We ran DFT (LDA) on barium magnesium niobate (Ba3MgNb2O9) [No. 164] (under uniaxial strain of -3.6% in the [0001] direction, other dimensions fixed) and found that its harmonic average of the effective mass of holes over crystal directions is 1.238 mₑ.
When LaBiGa2O6 [R32] is calculated with MACE-MPA-0 (machine-learned potential), the E_form is -2.21 eV atom⁻¹.
When magnesia (MgO) [No. 136] (cell parameters taken from ZnO) is calculated with DFT-PBEsol, the compression modulus is 116 GPa. In the lab, unstrained MgO (rocksalt, Fm-3m) shows a bulk modulus of 161.6 GPa (single crystal, ultrasonic resonance).
When Tl9GdS6 [No. 87] is calculated with PBE+U, the average volume per atom is 29.9 Å³ per atom.